DFT results

Calculations on Nb2MnO7 (No. 8) with PBE+U yield a lattice constant a of 20.38 Å, a lattice constant b of 3.876 Å, a lattice constant c of 12.01 Å and a β of the conventional cell of 120.6 °. Calculations on In5As3Sb2 (No. 119) (biaxially strained by -1.6% in the (001) plane) with DFT-PBEsol yield a lattice constant a of 4.370 Å, a lattice constant c of 31.72 Å, a density of 5.716 g/cm³, a mean distance to the nearest neighbour of 2.688 Å, a shortest distance from Sb to its first shell of neighbours of 2.777 Å and a longest distance from Sb to its first shell of neighbours of 2.780 Å. Calculations on Ti2ZrHfO8 (No. 89) with DFT-r2SCAN yield a lattice constant a of 5.069 Å, a lattice constant c of 4.876 Å, a density of 6.539 g/cm³, a mean distance to the nearest neighbour of 1.922 Å, a shortest distance from O to its first shell of neighbours of 1.868 Å and a longest distance from O to its first shell of neighbours of 1.868 Å. Calculations on zinc-blende ZnS (F-43m) (-1% biaxial strain in the (111) plane) with DFT-PBEsol yield a lattice constant a of 5.331 Å, a density of 4.274 g/cm³, a mean distance to the nearest neighbour of 2.306 Å, a shortest distance from Zn to its first shell of neighbours of 2.306 Å, a longest distance from Zn to its first shell of neighbours of 2.314 Å and a strain normal to the (111) plane of 0.671 %. When unstrained ZnS (α, cubic, F-43m) is measured, the density is 4.09 g/cm³ (293 K). When unstrained ZnS (β (zincblende), F-43m) is measured, a = 5.436 Å. Calculations on NbTaCN (No. 6) (uniaxial [100] strain of -3%) with DFT-r2SCAN yield a lattice constant a of 5.535 Å, a lattice constant b of 3.297 Å, a lattice constant c of 5.905 Å, a density of 9.244 g/cm³, a mean distance to the nearest neighbour of 2.036 Å and a shortest distance from N to its first shell of neighbours of 2.026 Å. Calculations on AgAu2Si (No. 187) (external pressure of 0.5 GPa) with DFT (LDA) yield a lattice constant a of 3.796 Å, a lattice constant c of 17.39 Å, a density of 12.16 g/cm³, a mean distance to the nearest neighbour of 2.598 Å and a mean distance from the Si site to its 6 nearest neighbours of 2.586 Å. With PBE+D3(BJ), we obtain for Bi2Sb2S3Se3 (No. 160) (external pressure of 1 GPa) a lattice constant a of 3.996 Å, a lattice constant c of 54.76 Å, a density of 6.543 g/cm³ and a mean distance to the nearest neighbour of 2.777 Å. Calculations on Ni2Co2SiGe (No. 6) (uniaxial [001] strain of -0.75%) with DFT-PBEsol yield a lattice constant a of 4.956 Å, a lattice constant b of 3.720 Å, a lattice constant c of 7.042 Å, a density of 8.594 g/cm³, a mean distance to the nearest neighbour of 2.302 Å and a shortest distance from Co to its first shell of neighbours of 2.228 Å. Calculations on Ge2STe (No. 8) with DFT-PBE (remark: doubtful) yield a lattice constant a of 7.532 Å. With DFT-PBE, we obtain for A15 V3Pb (Pm-3n) (-0.8% uniaxial strain along [111]) a lattice constant a of 5.020 Å, a density of 9.452 g/cm³, a mean distance to the nearest neighbour of 2.584 Å, a shortest distance from V to its first shell of neighbours of 2.510 Å, a longest distance from V to its first shell of neighbours of 3.114 Å and a mean transverse strain of 0.390 %. When unstrained V3Pb (A15, Pm-3n) is measured, a = 4.937 Å. With rev-vdW-DF2, we obtain for In2PI (No. 187) (external pressure of 2 GPa) a lattice constant a of 4.128 Å, a lattice constant c of 18.44 Å, a density of 4.728 g/cm³, a mean distance to the nearest neighbour of 2.788 Å, a shortest distance from I to its first shell of neighbours of 3.102 Å and a longest distance from I to its first shell of neighbours of 3.102 Å. Calculations on a sheet of Re2S3Se with DFT-PBEsol yield a lattice constant a of 3.026 Å, a lattice constant b of 5.697 Å, a mean distance to the nearest neighbour of 2.400 Å and a height between the outermost atoms of 3.407 Å. With PBE+D3(BJ), we obtain for NbFeS4 (No. 187) a lattice constant a of 3.231 Å, a lattice constant c of 11.38 Å, a density of 4.469 g/cm³ and a mean distance to the nearest neighbour of 2.369 Å. Calculations on MgNaBO3 (No. 15) (uniaxial [100] strain of -0.5%) with DFT-PBE yield a lattice constant a of 5.032 Å, a lattice constant b of 8.890 Å, a lattice constant c of 5.583 Å, a density of 2.861 g/cm³, a mean distance to the nearest neighbour of 1.692 Å and a shortest distance from Mg to its first shell of neighbours of 2.088 Å. In experiments on MgNaBO3 (C2/c), a = 5.013, b = 8.801, c = 5.528 Å (295 K, powder X-ray diffraction, on the paper's own axes). With DFT (LDA), we obtain for monoclinic MnLi2O3 a lattice constant a of 4.833 Å, a lattice constant b of 8.356 Å, a lattice constant c of 4.905 Å, a density of 4.154 g/cm³, a mean distance to the nearest neighbour of 1.915 Å and a β of the conventional cell of 109.4 °. In experiments on MnLi2O3 (C2/m), a = 4.937, b = 8.532, c = 5.03 Å (diffraction, on the paper's own axes) and the density is 3.9 g/cm³ (monoclinic). Calculations on Au3Ba2Sb3O8 (No. 155) (external pressure of 5 GPa) with DFT-PBE yield a lattice constant a of 8.937 Å, a lattice constant c of 11.02 Å, a density of 8.881 g/cm³, a mean distance to the nearest neighbour of 2.270 Å, a longest distance from Sb to its first shell of neighbours of 2.265 Å and a change in volume of -4.652 %. With PBE+D3(BJ), we obtain for In2TeSe (R3m) a lattice constant a of 4.188 Å, a lattice constant c of 25.42 Å, a density of 5.628 g/cm³ and a mean distance to the nearest neighbour of 2.755 Å. Calculations on In9Ni2K (No. 191) (biaxially strained by +1% in the (11-20) plane) with DFT-PBEsol yield a lattice constant a of 8.746 Å, a lattice constant c of 4.348 Å, a density of 6.921 g/cm³, a mean distance to the nearest neighbour of 2.799 Å, a shortest distance from K to its first shell of neighbours of 3.814 Å and a longest distance from K to its first shell of neighbours of 4.373 Å. When unstrained In9Ni2K (P6/mmm) is measured, a = 8.791, c = 4.238 Å (293 K, diffraction). Calculations on Zn2STe (No. 156) (uniaxial [1-100] strain of -0.75%) with DFT-PBEsol yield a lattice constant a of 4.021 Å, a lattice constant c of 19.89 Å, a density of 5.169 g/cm³, a mean distance to the nearest neighbour of 2.408 Å, a shortest distance from S to its first shell of neighbours of 2.302 Å and a longest distance from S to its first shell of neighbours of 2.420 Å. Calculations on In5P4As (R3m) (+1.5% biaxial strain in the (0001) plane) with DFT-PBE yield a lattice constant a of 4.309 Å, a lattice constant c of 51.58 Å, a density of 4.642 g/cm³, a mean distance to the nearest neighbour of 2.595 Å, a shortest distance from In to its first shell of neighbours of 2.583 Å and a longest distance from In to its first shell of neighbours of 2.673 Å. Calculations on V2Li5O6 (No. 9) with PBE+U yield a lattice constant a of 5.103 Å, a lattice constant b of 9.158 Å, a lattice constant c of 10.43 Å and a β of the conventional cell of 90.60 °. Calculations on Al3Ga2 (No. 12) with DFT-PBE yield a lattice constant a of 9.496 Å, a lattice constant b of 2.945 Å, a lattice constant c of 7.135 Å, a density of 4.247 g/cm³, a mean distance to the nearest neighbour of 2.859 Å and a β of the conventional cell of 120.3 °. With DFT-PBEsol, we obtain for NbTa5C6 (No. 47) (biaxially strained by +1.5% in the (001) plane) a lattice constant a of 3.186 Å, a lattice constant b of 4.509 Å, a lattice constant c of 9.336 Å, a density of 13.24 g/cm³, a mean distance to the nearest neighbour of 2.223 Å and a shortest distance from Ta to its first shell of neighbours of 2.218 Å. With DFT-PBEsol, we obtain for VTa3O10 (No. 38) a lattice constant a of 7.010 Å, a lattice constant b of 7.033 Å, a lattice constant c of 9.287 Å, a density of 5.467 g/cm³ and a longest distance from O to its first shell of neighbours of 1.987 Å. Calculations on SiZrO4 (No. 119) (biaxially strained by -3.6% in the (001) plane) with DFT-PBE yield a lattice constant a of 3.618 Å, a lattice constant c of 10.31 Å, a density of 4.509 g/cm³, a mean distance to the nearest neighbour of 1.832 Å, a shortest distance from O to its first shell of neighbours of 1.779 Å and a longest distance from O to its first shell of neighbours of 1.838 Å. In the lab, unstrained SiZrO4 (zircon, I41/amd) shows a density of 4.68 g/cm³ (theoretical density). With DFT-PBEsol, we obtain for silver chromite (No. 12) (biaxially strained by -1.5% in the (010) plane) a lattice constant a of 4.908 Å, a lattice constant b of 3.001 Å, a lattice constant c of 6.335 Å, a density of 7.041 g/cm³, a mean distance to the nearest neighbour of 1.982 Å and a shortest distance from Cr to its first shell of neighbours of 1.956 Å. Measurements on unstrained AgCrO2 (delafossite type, R-3m) find a density of 6.63 g/cm³. With DFT-PBEsol, we obtain for a 2D slab of TiPBr a lattice constant a of 3.499 Å, a lattice constant b of 4.814 Å, a mean distance to the nearest neighbour of 2.467 Å, a height between the outermost atoms of 5.479 Å, a shortest distance from P to its first shell of neighbours of 2.407 Å and a longest distance from P to its first shell of neighbours of 2.440 Å. With DFT-PBEsol, we obtain for Ti4TaC5 (No. 166) (biaxially strained by +1.5% in the (0001) plane) a lattice constant a of 3.112 Å, a lattice constant c of 37.05 Å, a density of 6.934 g/cm³, a mean distance to the nearest neighbour of 2.172 Å, a shortest distance from C to its first shell of neighbours of 2.156 Å and a longest distance from C to its first shell of neighbours of 2.200 Å. Calculations on ZrHfSi2O8 (No. 119) (uniaxial [001] strain of +1%) with DFT-PBE yield a lattice constant a of 6.640 Å, a lattice constant c of 6.077 Å, a density of 5.626 g/cm³, a mean distance to the nearest neighbour of 1.725 Å, a shortest distance from Hf to its first shell of neighbours of 2.136 Å and a longest distance from Hf to its first shell of neighbours of 2.291 Å. Calculations on NbTaLi2O6 (No. 146) (biaxially strained by +1.5% in the (0001) plane) with DFT-PBE yield a lattice constant a of 5.266 Å, a lattice constant c of 13.85 Å, a density of 5.747 g/cm³, a mean distance to the nearest neighbour of 1.953 Å, a shortest distance from O to its first shell of neighbours of 1.904 Å and a longest distance from O to its first shell of neighbours of 2.322 Å. Calculations on Cd2Au3 (No. 12) (uniaxial [010] strain of +1%) with DFT-PBEsol yield a lattice constant a of 9.089 Å, a lattice constant b of 4.189 Å, a lattice constant c of 6.444 Å, a density of 15.10 g/cm³, a mean distance to the nearest neighbour of 2.874 Å and a shortest distance from Cd to its first shell of neighbours of 2.871 Å. With DFT-PBE, we obtain for Mn4Cr11Ge5 (No. 166) a lattice constant a of 4.131 Å and a lattice constant c of 50.65 Å.